Computed values

At the r2SCAN level, Zn3Al2S6 (space group C2) shows a volume of 20.4 Å³ per atom.
According to r2SCAN, BaSrNiCu2 (space group Cmcm) has a volume of 25.3 Å³ per atom.
According to r2SCAN, GeIr2O6 (space group P42/mnm) has a volume of 10.2 Å³ per atom.
At the r2SCAN level, NbPt (space group P4/mmm) shows a volume of 16.1 Å³ per atom.
According to r2SCAN+rVV10, Cu10Al6TiTe16 (space group I-43m) has a volume of 26.1 Å³ per atom.
When GdTaO4 (P2/c) is measured, the volume is 12.61 Å³/atom (diffraction). At the r2SCAN level, M'-gadolinium orthotantalate shows a volume of 12.6 Å³ per atom.
At the r2SCAN+U level, CuVO3 (space group P-1) shows a volume of 11.4 Å³ per atom.
At the HSE06+D3 level, Ba2Ca2Cu2Ga2O6SeS (space group Pmma) shows a volume of 14.8 Å³ per atom.
According to r2SCAN+rVV10, K2NaAlAs2 (space group Ibam) has a volume of 26.6 Å³ per atom.
According to r2SCAN, Ta8Hg2Zn2C7 (space group P-3m1) has a volume of 13.1 Å³ per atom.
According to r2SCAN+rVV10, Bi17CmSb6Se36 (space group Pm) has a volume of 29.2 Å³ per atom.
At the r2SCAN level, Ti7TeO16 (space group P1) shows a volume of 11.8 Å³ per atom.